Simulation summary

CaInAlSe4 (space group I-4, #82), biaxial ε∥ = +1%, (100) plane; HSE06; unit-cell parameter c: 9.597 angstrom; density: 3.903 g cm⁻³; average nearest-neighbour interatomic distance: 2.490 angstrom; min. In–1NN distance: 2.589 angstrom; longest In–neighbour distance in the first coordination sphere: 2.592 angstrom; lattice strain perpendicular to the (100) planes: -0.783 %
Au3In2 (space group P-3m1, #164), biaxial ε∥ = +0.8%, (10-10) plane; r2SCAN; unit-cell parameter c: 5.784 angstrom; density: 12.84 g cm⁻³; average nearest-neighbour interatomic distance: 2.784 angstrom; min. Au–1NN distance: 2.762 angstrom; longest Au–neighbour distance in the first coordination sphere: 2.990 angstrom; lattice strain perpendicular to the (10-10) planes: -1.531 % [experimental value: unstrained Au3In2 (P-3m1): a = 4.537, c = 5.659 Å (X-ray diffraction)]
Fe5BGe2 (space group I4/mcm, #140), biaxial ε∥ = +1%, (100) plane; PBEsol; unit-cell parameter c: 4.514 angstrom; density: 8.212 g cm⁻³; average nearest-neighbour interatomic distance: 2.227 angstrom; min. Fe–1NN distance: 2.170 angstrom; longest Fe–neighbour distance in the first coordination sphere: 2.371 angstrom; lattice strain perpendicular to the (100) planes: -0.736 %
HfWN2 (space group P-6), -1.6% biaxial strain in the (10-10) plane; r2SCAN; unit-cell parameter c: 5.733 angstrom; density: 14.37 g cm⁻³; average nearest-neighbour interatomic distance: 2.079 angstrom; min. Hf–1NN distance: 2.087 angstrom; longest Hf–neighbour distance in the first coordination sphere: 2.202 angstrom; lattice strain perpendicular to the (10-10) planes: 1.212 %
tetragonal TlInTe2 (space group I4/mcm), -3% biaxial strain in the (100) plane; r2SCAN; unit-cell parameter c: 7.062 angstrom; density: 7.225 g cm⁻³; average nearest-neighbour interatomic distance: 2.997 angstrom; min. Te–1NN distance: 2.819 angstrom; longest Te–neighbour distance in the first coordination sphere: 2.819 angstrom; lattice strain perpendicular to the (100) planes: 2.829 % [experimental value: unstrained TlInTe2 (tetragonal TlSe-type (B37), I4/mcm): a = 8.48, c = 7.189 Å (powder, X-ray diffraction)]
akimotoite (MgSiO3), biaxial ε∥ = -3%, (11-20) plane; HSE06; unit-cell parameter c: 13.14 angstrom; density: 3.993 g cm⁻³; average nearest-neighbour interatomic distance: 1.783 angstrom; min. Si–1NN distance: 1.734 angstrom; longest Si–neighbour distance in the first coordination sphere: 1.839 angstrom; lattice strain perpendicular to the (11-20) planes: 1.677 % [experimental value: unstrained MgSiO3 (R-3): a = 4.728, c = 13.558 Å (single crystal, single-crystal X-ray diffraction); unstrained MgSiO3 (ilmenite, R-3): density = 3.82 g/cm³ (single crystal)]
D019 WCo3 (space group P63/mmc), +0.8% biaxial strain in the (10-10) plane; PBEsol; unit-cell parameter c: 4.077 angstrom; density: 13.29 g cm⁻³; average nearest-neighbour interatomic distance: 2.464 angstrom; min. Co–1NN distance: 2.447 angstrom; longest Co–neighbour distance in the first coordination sphere: 2.620 angstrom; lattice strain perpendicular to the (10-10) planes: -0.553 % [experimental value: unstrained WCo3 (P63/mmc): a = 5.12, c = 4.116 Å (quoted from experiment)]
Li2HPS4 (space group P1, #1), [100] axis strained uniaxially by -1%; HSE06; unit-cell parameter c: 6.380 angstrom; density: 1.894 g cm⁻³; average nearest-neighbour interatomic distance: 1.946 angstrom; average lateral strain: 0.403 %
PtCu3 (space group P4/nmm, #129), biaxial ε∥ = +2.4%, (001) plane; r2SCAN (remark: doubtful); unit-cell parameter c: 12.87 angstrom
Ti4Mn3Fe (space group P4/mmm, #123), biaxial ε∥ = +1%, (100) plane; r2SCAN; unit-cell parameter c: 11.98 angstrom; density: 6.528 g cm⁻³; average nearest-neighbour interatomic distance: 2.571 angstrom; min. Mn–1NN distance: 2.567 angstrom; longest Mn–neighbour distance in the first coordination sphere: 2.579 angstrom; lattice strain perpendicular to the (100) planes: -0.661 %
C4H5N3O2 (space group P1, #1), at a pressure of 6 GPa; r²SCAN+D3(BJ) (remark: doubtful: two programs disagree under rVV10); unit-cell parameter c: 6.041 angstrom [experimental value: C4H5N3O2 (P1): a = 3.898, b = 5.723, c = 6.267 Å (single crystal, 104.8 K, single-crystal X-ray diffraction, on the paper's own axes)]
C40 NbSi2, biaxial ε∥ = -1.5%, (10-10) plane; r2SCAN; unit-cell parameter c: 6.477 angstrom; density: 5.814 g cm⁻³; average nearest-neighbour interatomic distance: 2.542 angstrom; min. Nb–1NN distance: 2.576 angstrom; longest Nb–neighbour distance in the first coordination sphere: 2.856 angstrom; lattice strain perpendicular to the (10-10) planes: 0.619 % [experimental value: unstrained NbSi2 (C40, P6222): density = 5.72 g/cm³ (X-ray density); unstrained NbSi2 (P6222): a = 4.79, c = 6.59 Å]
MnRh5Cu2 (space group I4/mmm, #139), biaxial ε∥ = +0.8%, (100) plane; r2SCAN; unit-cell parameter c: 14.78 angstrom; density: 10.86 g cm⁻³; average nearest-neighbour interatomic distance: 2.628 angstrom; min. Rh–1NN distance: 2.619 angstrom; longest Rh–neighbour distance in the first coordination sphere: 2.685 angstrom; lattice strain perpendicular to the (100) planes: -0.908 %
Nb4ZrFe5 (space group P4/mmm, #123), at a pressure of 6 GPa; r2SCAN (remark: doubtful: two programs disagree under PBEsol); unit-cell parameter c: 15.40 angstrom
Ga2S2Te (space group I4_1md, #109), [100] axis strained uniaxially by +0.5%; HSE06; unit-cell parameter c: 10.25 angstrom; density: 4.190 g cm⁻³
V5MoFe4 (space group P4/mmm, #123); PBEsol (remark: doubtful); unit-cell parameter c: 14.14 angstrom